{"compound": "Cu2ZnSiS3Se", "space_group": "Cm", "method": "r2SCAN50", "computed direct gap Eg,dir [eV]": 5.023}
{"compound": "alpha-Bi2SeO5", "system": "biaxially strained by +1.6% in the (100) plane", "method": "RS-DDH", "computed direct gap Eg,dir [eV]": 4.584}
{"compound": "post-perovskite MgGeO3", "system": "biaxially strained by -1% in the (010) plane", "method": "HSE06", "computed direct gap Eg,dir [eV]": 4.949, "measured": "unstrained MgGeO3 (Pbca): optical gap = 5.68 eV (polycrystal, 295 K, diffuse reflectance)"}
{"compound": "CdSiF6", "space_group": "R-3", "system": "on the lattice of HgSiF6", "method": "HSE06", "computed direct gap Eg,dir [eV]": 7.534}